HfZrSi2S2 (P4mm, tetragonal) by DFT (PBE) -> volume per atom 17 Å³/atom
Li5Sn2 (R-3m, rhombohedral) by DFT (PBE) -> volume per atom 18 Å³/atom; vs experiment: volume = 18.37 Å³/atom (diffraction)
CoNiSi4 (C2/m, monoclinic) by DFT (PBE) -> volume per atom 13 Å³/atom
ordered InP0.5As0.5 (Pm, monoclinic) by DFT (PBEsol) -> volume per atom 27 Å³/atom
MnCoNi2 (Pmmm, orthorhombic) by PET-OMat-S (machine-learned potential) (remark: not the ground state) -> volume per atom 11 Å³/atom
ordered Hf0.5Ti0.5N (Pmmn, orthorhombic) by r2SCAN+D3(BJ)-ATM -> volume per atom 11 Å³/atom
NbV2C3 (Immm, orthorhombic) by DFT (PBE) -> volume per atom 10 Å³/atom
CoNi2Al3 (P-3m1, trigonal) by MACE-MPA-0 (machine-learned potential) -> volume per atom 12 Å³/atom
Nb2WCrN2 (P4mm) by DFT (PBE) -> volume per atom 12 Å³/atom
ordered CuI0.25Br0.75 (P-43m, cubic) by PET-MAD-S 1.6 (machine-learned potential) -> volume per atom 24 Å³/atom
FePd (iron palladium) (R-3m, rhombohedral) by SevenNet-l3i5 (machine-learned potential) -> volume per atom 14 Å³/atom
HfPtGe2 (Pmn2_1, orthorhombic) by r2SCAN meta-GGA -> volume per atom 18 Å³/atom